[PET-OMat-S (machine-learned potential)] tetragonal zirconium gallium germanide Zr₅GaGe₂ in I4/mcm: volume = 19.8 Å³ per atom
[B3PW91] BaCu2O2 in I41/amd, +3% uniaxial strain along [001], other dimensions held: calculated band gap = 3.30 eV
[evGW0@r2SCAN] monoclinic InGeS₃ in C2/m, under an applied pressure of 1.5 GPa: calculated band gap = 1.95 eV
[PBEsol] cubic intermetallic ZrIrCuIn in F4̄3m: elastic constant C44 = 73.93 GPa, Poisson's ratio (Hill average) = 0.386, longitudinal speed of sound in a polycrystal = 4.432 km/s, transverse speed of sound in a polycrystal = 1.911 km/s, elastic Debye temperature = 251.8 K
[PBEsol] triclinic lanthanum tantalum niobium oxide La₂TaNbO₈ in P1̄, keeping the Lu₂TaNbO₈ lattice: hole mass (harmonic mean over directions) = 1.151 m_e
[r2SCAN] orthorhombic intermetallic TiNbCo₂Cu in Cmmm: density of states within about 0.4 eV of the Fermi level = 0.791 states/eV per atom, energy relative to the Pmc21 order = 5.284 meV/atom
[r2SCAN] hexagonal Cr₂GeN in P6₃/mmc: volume = 11.8 Å³ per atom
[HISS] rhombohedral Bi2Te3 in R-3m, +0.8% uniaxial strain along [0001]: calculated smallest direct gap = 1.014 eV, hole mass (harmonic mean over directions) = 0.182 m_e [measured: unstrained Bi2Te3 (R-3m): smallest direct gap 0.18 eV, hole mass 0.21 m_e (300 K)]
[PET-MAD-S 1.6 (machine-learned potential)] tetragonal intermetallic MoPt₄ in I4/m: shear modulus (Hill average) = 108.7 GPa, Young's modulus (Hill average) = 284.1 GPa, elastic constant C11 = 366.4 GPa, elastic constant C12 = 173.6 GPa, elastic constant C13 = 195.9 GPa, elastic constant C33 = 347.6 GPa
[MS2] NbPd3Ge2 in P63/mmc: density of states within about 0.4 eV of the Fermi level = 0.690 states/eV per atom
[HSE06+D3] orthorhombic C₂N₂S in Cmce: onset of strong absorption (10 per μm) = 6.324 eV, reflectance at 589 nm = 6.132 %, refractive index at 589 nm = 1.658, extinction coefficient at 589 nm = 0.000, refractive index at 193 nm = 2.280, extinction coefficient at 193 nm = 0.193
[HSE06+BSE] rhombohedral CIN in R3m: binding energy of the lowest direct exciton = 2.088 eV, energy of the lowest bright exciton = 3.756 eV, refractive index at 589 nm with excitons = 1.956
[optPBE-vdW] monoclinic Ca₄Ir₂Ni₂AlGa in C2 (remark: doubtful: it includes the strain energy of another functional's geometry): formation energy = -0.55 eV per atom
[r2SCAN] monoclinic intermetallic FePt₄Ni₂Pd in Pm: volume = 14.0 Å³ per atom
[HSE12] cubic intermetallic Ir₇Sn in Fm3̄m, +1.6% axial strain in the [110] direction: calculated band gap = 0.00 eV
[PET-OMAD-S (machine-learned potential)] tetragonal Tl₂HCl in P4/mmm (remark: without LO-TO splitting): highest zone-center phonon frequency = 127 cm⁻¹
[r2SCAN+rVV10] Ba2CaCu2Tl2O8 in I4/mmm, at 16 GPa: density of states within about 0.4 eV of the Fermi level = 0.146 states/eV per atom
[N12] BaB2PbO6 in R-3: formation energy = -2.20 eV per atom
[r2SCAN] monoclinic zirconium tantalum carbide ZrTa₃C₄ in C2/m, +0.8% axial strain in the [100] direction: density of states within about 0.2 eV of the Fermi level = 0.284 states/eV per atom, energy relative to the unstrained cell = 1.014 meV/atom, uniaxial stress, positive in tension = 3.738 GPa
[B1WC] monoclinic Se₂Cl in C2/m: calculated smallest direct gap = 1.791 eV
[PBEsol] ThSi2-type YSi₂ in I4₁/amd, (110) plane strained biaxially by +1%: volume = 19.0 Å³ per atom [measured: unstrained YSi2 (P6/mmm): volume 17.53 Å³/atom (diffraction)]
[PBEsol+D3(BJ)] gray As in R3̄m, (0001) plane strained biaxially by -2.4% (remark: doubtful: it relaxed to a cell whose proportions differ from the given one's by over 8%): calculated band gap = 0.00 eV [measured: unstrained As (grey amorphous): band gap 1.2 eV (300 K)]
[OFR2] tetragonal HfZrTi₂Pd₄Cu₄Ga₄ in I4̄2m: density of states within about 0.4 eV of the Fermi level = 0.432 states/eV per atom
[EAM (force field)] tetragonal intermetallic CoNi₇ in I4/mmm: bulk modulus = 180 GPa
[PET-MAD-S 1.6 (machine-learned potential)] tetragonal lead mercury telluride Pb₃HgTe₄ in P4/mmm: volume = 33.6 Å³ per atom
[r2SCAN] Ga4AlB3N8 in Pmm2: volume = 9.1 Å³ per atom
[PBEsol] trigonal Eu₂H₃Cl in P3̄m1, (0001) plane strained biaxially by +0.8%: net magnetic moment = 2.33 μB per atom
[r2SCAN] tetragonal intermetallic Sr₅CaAl₄ in P4/mmm: formation energy = -0.09 eV per atom
[r2SCAN] Mg2CdZn2Se5 in I-4m2: hole mass (harmonic mean over directions) = 0.412 m_e
[HSE06] Cu4Ge2TeSSe4 in Cm, -3% biaxial strain in the (010) plane: calculated band gap = 1.01 eV
[PET-OMat-S (machine-learned potential)] VCrFe4 in F-43m: lowest optical phonon at the zone centre (negative if imaginary) = 82.55 cm⁻¹
[r2SCAN] Sn4GeSi3 in Cm, +0.8% biaxial strain in the (001) plane: density of states within about 0.2 eV of the Fermi level = 0.035 states/eV per atom, energy relative to the unstrained cell = 1.174 meV/atom, mean in-plane stress, positive in tension = 0.904 GPa